DFT results

Crystal & Space group & Case & Functional & Remark & Volume [Å³/atom] & expt. \\
\hline
Mo$_2$VSi$_3$C$_6$ & P3m1, #156 & uniaxial strain ε = +2% along [1$\bar{1}$00] & GGA-PBEsol & - & 11.3 & - \\
AlKF$_4$ & P4/mbm, #127 & - & GGA-PBEsol & - & 13.1 & volume 13.06 Å³/atom (diffraction) \\
SrGaAlS4 & P4/nbm & - & PET-OMat-S (machine-learned potential) & - & 24.3 & - \\
KHCl2 & R-3m & - & HISS & - & 31.0 & - \\
Mg2Zn2CdSe4Te & Cm & R3m order with 40% unlike pairs & GGA-PBEsol & - & 26.3 & - \\
Hg$_2$GeSiAs$_4$ & Fmm2, #42 & - & GGA-PBEsol & doubtful: it relaxed to a cell whose proportions differ from the given one's by over 8% & 24.9 & - \\
Cd$_3$MgO$_4$ & Pmmm, #47 & +3% isotropic strain within the (001) plane & HSE & - & 12.8 & - \\
Zn$_3$Cd$_2$S$_2$Te$_3$ & R3m, #160 & +1% isotropic strain within the (0001) plane & GGA-PBEsol & - & 27.0 & - \\
LaZn2GeC & Cmcm & -0.8% biaxial strain in the (001) plane & r²SCAN & - & 17.4 & - \\
WY$_6$S$_{12}$ & R$\bar{3}$, #148 & -2.4% isotropic strain within the (0001) plane & r²SCAN & - & 22.8 & - \\
MoW$_3$O$_{12}$ & Pmm2, #25 & -0.5% isotropic strain within the (010) plane & SevenNet-l3i5 (machine-learned potential) & - & 14.4 & - \\
SnNbS$_2$Se$_2$ & C2/m, #12 & - & HSE06+D3(BJ) & - & 21.9 & - \\